Computed values

zinc-blende CdSe (F-43m) (+3% uniaxial strain along [111]) was studied in DFT (PBEsol), where its mean atomic volume equals 28.6 Å³/atom. In the lab, unstrained CdSe (P63mc) shows a volume of 28.05 Å³/atom (diffraction).
Heusler YAu2In (Fm-3m) was studied in WC, where its density of states within about 0.2 eV of the Fermi energy equals 0.408 states/eV per atom.
monoclinic KRb3Zn2Se4 (Cm) was studied in r2SCAN0+SOC, where its theoretical band gap equals 3.98 eV.
Within HSE03, tetragonal SrAuIn2Ge (I4mm) is found to have a lowest optical phonon frequency at Γ (imaginary shown as negative) of 55.97 1/cm.
orthorhombic TaWCN (Pmm2) was studied in r2SCAN-L, where its formation energy from the elements equals -0.72 eV/atom.
AlB2N3 (Imm2) (at 20 GPa) was studied in HSE06+BSE, where its RI at 589 nm (incl. excitons) equals 2.165.
Within DFT-LDA, monoclinic Fe2CoPd3 (P2/m) is found to have a net magnetization of 1.43 μ_B/atom.
monoclinic Ta2WN3 (Cm) was studied in DFT (PBEsol), where its lowest optical phonon frequency at Γ (imaginary shown as negative) equals 158.1 1/cm, its EPC constant λ equals 0.589 and its electron mean free path λ (300 K) equals 4.801 nm.
trigonal SrPbF6 (P312) (lattice fixed to that of SrSnF6) was studied in HSE06 hybrid DFT, where its theoretical band gap equals 5.90 eV.
Within DFT (PBEsol), rhombohedral NaTlO2 (R3m) is found to have an elastic stiffness c44 of -2.74 GPa.
Within DFT (PBEsol), tetragonal Y2PtNi (P4/mmm) is found to have an electrical resistivity at 300 K of 11.4 μΩ·cm.
tetragonal WRu2Zn (P4/mmm) was studied in DFT (PBEsol), where its θD^el equals 366.8 K.